First-principles data

## AuNbS3 (space group P21/m, #11), nanosheet, 2-layer slab
HSE06+D3 results
calculated energy band gap: 0.70 eV

## BaSr2Cu (space group R-3m, #166), (11-20)-oriented surface, film 6.5 angstroms in thickness
DFT-PBEsol results
DOS near EF (about ±0.2 eV): 1.422 states/eV per atom

## Nb4TaIr11 (space group Ama2, #40), dopants on mutually distant sites
r2SCAN+SOC results
remark: doubtful: it includes the strain energy of another functional's geometry
energy of the pair relative to the two isolated defects: 0.020 eV

## Ga4Al3AsSb6 (space group Cm)
r2SCANh results
calculated maximum gap around the Fermi energy: 0.298 eV
calculated E_LUMO − E_HOMO: 0.298 eV

## Co2Pt (space group I41/amd, #141), (001)-oriented surface, film 11.0 angstroms in thickness
DFT-PBEsol results
calculated energy band gap: 0.00 eV

## MgY2F8 (space group C2/m, #12), (001)-oriented surface, film 8.6 angstroms in thickness
DFT-PBEsol results
surface energy per unit area: 0.64 J/m²

## HfSTe (space group P3m1, #156), nanosheet, 2-layer slab
HSE06+D3(BJ) results
electron affinity: 4.53 eV

## Pt4Au5 (space group I4/mmm, #139), neutral H interstitial (H(i)), Pt-rich limit, 27-atom supercell
PET-OMat-S (machine-learned potential) results
ΔEf: 0.19 eV

## monoclinic Pt3Si
HSE12 results
DOS near EF (about ±0.4 eV): 0.169 states/eV per atom

## wurtzite-derived beryllium silicon nitride
HISS results
calculated maximum gap around the Fermi energy: 7.263 eV
calculated E_LUMO − E_HOMO: 7.263 eV

## CsBaIrH6 (space group F-43m, #216), (110)-oriented surface, film 8.8 angstroms in thickness
MACE-MPA-0 (machine-learned potential) results
surface energy per unit area: 0.27 J/m²

## ordered Sr0.5Ca2.5V2O7 (space group Amm2, #38)
DFT-HSE06 results
remark: doubtful: it includes the strain energy of another functional's geometry
alloy formation enthalpy from the I4/mmm parent compounds Sr3V2O7 and Ca3V2O7: 7.528 meV/atom

## anatase-type zirconia (space group I41/amd, #141), (110)-oriented surface, film 4.2 angstroms in thickness
HSE06@PBE results
calculated Eg^dir: 4.707 eV
experiment: bulk ZrO2 (monoclinic, P21/c): smallest direct gap 5.3 eV (electron energy loss spectroscopy)

## Ba2MoO4 (space group I4/mmm, #139), (001)-oriented surface, film 13.5 angstroms in thickness
DFT-r2SCAN results
DOS near EF (about ±0.2 eV): 0.452 states/eV per atom

## ordered Cd0.6Zn0.4Te (space group I-4m2, #119)
r2SCAN+D3(BJ)-ATM results
remark: doubtful: it includes the strain energy of another functional's geometry
enthalpy of formation: -0.52 eV atom⁻¹

## Hf5NbAl2C4 (space group P3m1, #156), neutral C self-interstitial (C(i)), simulation box of 36 atoms
DFT-PBEsol results
DOS near EF (about ±0.4 eV): 0.284 states/eV per atom

## sodium tetrathiotantalate (space group I-42m, #121), (100)-oriented surface, film 9.2 angstroms in thickness
HISS results
VBM depth below vacuum: 6.55 eV

## V2Pd5 (space group C2/c, #15), (001)-oriented surface, film 10.4 angstroms in thickness
DFT-HSE06 results
remark: doubtful
vacuum work function: 4.30 eV

## RbH2SeI (space group Pmma, #51), Br on the I site (Br(I)), substitution level 1/8
r2SCAN+D3(BJ) results
calculated maximum gap around the Fermi energy: 4.099 eV
calculated E_LUMO − E_HOMO: 4.099 eV

## VRh (space group P4/mmm), (110) surface, 15.3 Å film
vdW-DF results
remark: doubtful: it includes the strain energy of another functional's geometry
surface energy per unit area: 2.39 J/m²

## Rb5KMo2Se8 (space group P-42m)
DFT-r2SCAN results
remark: doubtful: the cell and its end members may not have kept one structure
alloy formation enthalpy from the I-43m parent compounds K3MoSe4 and Rb3MoSe4: 1.372 meV/atom

## Mg2Rh (space group Cmcm), (110) surface, 12.4 Å film
PET-OMAD-S (machine-learned potential) results
surface energy per unit area: 1.35 J/m²

## NbRh (space group Pmma, #51), Au on the Rh site (Au(Rh)) (site 1 of 2), substitution level 1/12
DFT-HSE06 results
DOS near EF (about ±0.4 eV): 0.673 states/eV per atom

## NpTe (space group Pm-3m), (110) surface, 10.4 Å film
DFT-PBEsol results
surface energy per unit area: 0.76 J/m²

## SrCaCu2As2 (space group P-3m1), (11-20) surface, 6.3 Å film
DFT-PBEsol results
calculated energy band gap: 0.17 eV

## HfWSi (space group Pnma, #62), Ga on the W site (Ga(W)), substitution level 1/8
vdW-DF-cx results
DOS near EF (about ±0.4 eV): 0.411 states/eV per atom

## Au2Ag3In2 (space group C2/m, #12)
DFT (LDA) results
calculated energy band gap: 0.00 eV

## SrHg3 (space group P63/mmc, #194), Ba on the Sr site (Ba(Sr)), substitution level 1/6
DFT (LDA) results
ΔE_sub: 0.21 eV

## Pt2Ni (space group I4/mmm), (001) surface, 5.5 Å film
DFT-PBEsol results
surface energy per unit area: 2.03 J/m²

## ordered In0.5Al0.5As0.5Sb0.5 (space group P3m1, #156), (11-20)-oriented surface, film 4.3 angstroms in thickness
DFT-PBEsol results
VBM depth below vacuum: 5.35 eV

## NbW3Se6Te2 (space group Pm), neutral Li interstitial, 24-atom cell, from the pure elements
DFT-HSE06 results
remark: doubtful: it includes the strain energy of another functional's geometry
ΔEf: -1.22 eV

## ordered TiSi0.75Ge0.25 (space group P2/m, #10), neutral Si vacancy (V(Si)) (site 3 of 3), simulation box of 32 atoms
DFT-HSE06 results
DOS near EF (about ±0.4 eV): 0.443 states/eV per atom